Simulation summary

## magnesium iridium nitride MgIr2N6 (space group No. 65)
r2SCAN results
volume: 11.4 Å³ per atom

## scandium niobium oxide ScNb2O6 (space group No. 4)
MACE-MPA-0 (machine-learned potential) results
volume: 12.4 Å³ per atom

## lanthanum titanium nickel germanide LaTiNi2Ge2 (space group No. 164), under biaxial strain of +3% in the (0001) plane
PET-OMat-S (machine-learned potential) results
volume: 18.2 Å³ per atom

## lanthanum silver sulfide La4AgS7 (space group No. 12), under biaxial strain of +1.2% in the (010) plane
PBEsol results
volume: 24.4 Å³ per atom

## Ti2V2CN3 (space group No. 65)
PBEsol results
volume: 9.0 Å³ per atom

## intermetallic Y3NiZn2Al3 (space group No. 189)
vdW-DF3-opt1 results
volume: 19.0 Å³ per atom

## 1T-niobium(IV) sulfide (space group No. 164)
GFN1-xTB (tight binding) results
volume: 15.3 Å³ per atom

## ordered In1.5Ga0.5NAs (space group No. 25)
OFR2 results
volume: 19.9 Å³ per atom

## intermetallic Rh2RuAl4 (space group No. 160)
r2SCAN+rVV10 results
volume: 14.3 Å³ per atom

## MgCu2SiSe4 (space group No. 121)
LDA results
volume: 21.6 Å³ per atom
experiment: MgCu2SiSe4 (Pmn21): volume = 21.98 Å³/atom (293 K, diffraction)

## tin lead silicide Sn5Pb3Si2 (space group No. 44)
SevenNet-0 (machine-learned potential) results
remark: doubtful: it relaxed to a cell whose proportions differ from the given one's by over 8%
volume: 35.0 Å³ per atom

## SrMoPO2 (space group P4/mmm), at 4 GPa
PBEsol results
volume: 14.9 Å³ per atom

## intermetallic Zr2MnCu (space group No. 71), under biaxial strain of +3% in the (001) plane
PBEsol results
volume: 16.6 Å³ per atom

## titanium aluminum nitride Ti7AlN2 (space group No. 225)
r2SCAN results
volume: 14.2 Å³ per atom

## barium strontium titanium oxide Ba2SrTi3O9 (space group No. 6)
rigid-ion Morse (force field) results
remark: doubtful
volume: 12.6 Å³ per atom

## TlSe-type InGaSe2 (space group I4/mcm), at 1 GPa
HSE06 results
volume: 25.5 Å³ per atom

## ZnAl2GeN4 (space group No. 6)
PBEsol results
volume: 10.9 Å³ per atom

## C7H8S (space group No. 4)
rVV10 results
volume: 10.1 Å³ per atom

## intermetallic ThPb (space group No. 166)
PBEsol+SOC results
volume: 29.1 Å³ per atom
experiment: ThPb (I41/amd): volume = 29.15 Å³/atom (diffraction)

## intermetallic NbVRu3Sn2 (space group No. 160)
PBEsol results
volume: 16.5 Å³ per atom

## barium lead indium oxide BaPbIn4O8 (space group No. 6)
SevenNet-l3i5 (machine-learned potential) results
volume: 20.0 Å³ per atom

## Si10H16O5 (space group No. 1), at 2 GPa
r2SCAN+D3(BJ) results
volume: 11.8 Å³ per atom

## hcp nickel, under biaxial strain of -2% in the (10-10) plane
MACE-MPA-0 (machine-learned potential) results
volume: 10.7 Å³ per atom
experiment: unstrained Ni (Fm-3m): volume = 10.94 Å³/atom (293 K, diffraction)

## GeAs4STe6 (space group No. 164), under biaxial strain of +1% in the (0001) plane
SCAN+rVV10 results
volume: 26.6 Å³ per atom